Calculated properties

Q: What does PBEsol+SOC give for FeTiAs (space group P-62m)?
A: The calculated bandgap is 0.00 eV.

Task: estimate the HISS+SOC result for Ag2CdSnSTe3 (space group Cm) (Cm order with 50% unlike pairs).
Answer: calculated bandgap 1.03 eV

Q: What does HSE06 give for SbB₃P₃As (space group Cm, #8)?
A: The calculated bandgap is 0.00 eV.

Task: estimate the HSE06 result for InSH (space group P-6m2).
Answer: calculated bandgap 0.00 eV

Q: What does HISS give for C₁₆H₁₁BrO (space group P2₁/c, #14)?
A: The calculated bandgap is 2.90 eV.

Q: What does HSE06 give for the indium gallium arsenide In₃Ga₂As₅ (space group C2, #5)?
A: The calculated bandgap is 0.69 eV.

Q: What does LDA give for NbVCN (space group C2/m, #12) (at 3 GPa)?
A: The calculated bandgap is 0.00 eV.

Q: What does HSE06 give for the Mg-Pd-Al compound Mg₂PdAl (space group P4/mmm, #123) (under uniaxial strain of -3.6% in the [100] direction, other dimensions fixed)?
A: The calculated bandgap is 0.00 eV.

Q: What does HSE06 give for TiNb₄Se₈Te₂ (space group P3m1, #156)?
A: The calculated bandgap is 0.00 eV.

Task: estimate the HSE06+D3(BJ) result for the molybdenum tungsten telluride MoW₃Te₈ (space group Cc, #9).
Answer: calculated bandgap 0.00 eV

Task: estimate the SCAN+rVV10 result for the Co-In compound CoIn₃ (space group P4₂/mnm, #136) ((100) in-plane biaxial strain of +1.6%).
Answer: calculated bandgap 0.00 eV

Task: estimate the r2SCAN result for Ni3Sn-type InNi₃ ((0001) in-plane biaxial strain of +1.5%).
Answer: calculated bandgap 0.00 eV
Experimentally, unstrained InNi3 (P63/mmc) has a band gap of 0 eV (a metal, no gap).

Q: What does HSE06 give for Sc2GeO4 (space group Fd-3m)?
A: The calculated bandgap is 3.30 eV.

Q: What does r2SCAN give for Ni2AuAgIn4 (space group P2/m)?
A: The calculated bandgap is 0.00 eV.

Task: estimate the r2SCAN result for SrBi2Se6 (space group P-31m).
Answer: calculated bandgap 0.00 eV

Q: What does TM give for the lanthanum platinum germanide LaPtGe (space group P6₃/mmc, #194)?
A: The calculated bandgap is 0.00 eV.
In the lab, LaPtGe (I41md) shows a band gap of 0 eV (a metal, no gap).

Q: What does HSE06 give for scheelite-type VLuO₄ ((001) in-plane biaxial strain of -0.8%)?
A: The calculated bandgap is 4.32 eV.
As measured, unstrained VLuO4 (I41/amd) has a band gap of 3.76 eV (optical absorption).

Q: What does HSE06 give for Zn3CdGa2N2O4 (space group P1) (+1.5% uniaxial strain along [100], other dimensions held)?
A: The calculated bandgap is 2.12 eV.

Task: estimate the PBEsol result for 10H-SiC (space group P3m1).
Answer: calculated bandgap 1.89 eV
Measurements on SiC (4H, P63mc) find a band gap of 3.26 eV (300 K).

Task: estimate the PBEsol+DMFT result for the tantalum molybdenum oxide TaMoO₅ (space group P4/nmm, #129).
Answer: calculated bandgap 0.00 eV

Task: estimate the HSE06 result for the scandium indium aluminum nitride Sc₃InAl₂N₆ (space group Amm2, #38).
Answer: calculated bandgap 1.77 eV

Q: What does HSE06 give for the Hf-Fe-Al compound HfFe₂Al (space group Fm3̄m, #225)?
A: The calculated bandgap is 0.00 eV.

Q: What does HISS give for the Co-Cu-Ag compound CoCu₄Ag₄ (space group I4/mmm, #139) (remark: not the ground state)?
A: The calculated bandgap is 0.00 eV.

Q: What does r2SCAN give for AlGa₄BAs₆ (space group P3m1, #156) ((112̄0) in-plane biaxial strain of +1%)?
A: The calculated bandgap is 0.17 eV.